DFT results

purple plague (AuAl2) [Fm-3m] | AM05 | volume 18 Å³ per atom [experiment: volume 18.00 Å³/atom (diffraction)]
Rh2NiCuAl4 [Amm2] | DFT (PBEsol) | volume 13 Å³ per atom
ScLaAl2O6 (scandium lanthanum aluminum oxide) [P-3m1] | DFT (PBEsol) | volume 12 Å³ per atom
Au3Cu2 [P-3m1] | DFT (r2SCAN) | volume 16 Å³ per atom
ordered In0.375Ga0.625Sb0.625As0.375 [Pmm2], biaxial ε_∥ = +1%, (100) plane | DFT (r2SCAN) | volume 29 Å³ per atom
V2MoPb [Ama2] | DFT (r2SCAN) | volume 16 Å³ per atom
Ga4Al2As3Sb3 [P3m1], biaxial ε_∥ = -3%, (0001) plane | DFT (r2SCAN) | volume 25 Å³ per atom
ordered Si0.5Ge0.5 [P6_3mc] | DFT (r2SCAN) | volume 21 Å³ per atom
SrAl2ZrO6 (strontium aluminum zirconium oxide) [R32] | SevenNet-l3i5+D3(BJ) (machine-learned potential) | volume 10 Å³ per atom
ordered Hf0.5Zr0.5Se0.5Te2.5 [Pm] | optPBE-vdW | volume 30 Å³ per atom
intermetallic Ti4Mn3Fe [I4/mmm], uniaxial strain ε = -0.8% along [001] | SevenNet-0 (machine-learned potential) | volume 13 Å³ per atom
ilmenite NiTiO3 [R-3] | DFT (r2SCAN) | volume 10 Å³ per atom [experiment: volume 10.08 Å³/atom (diffraction)]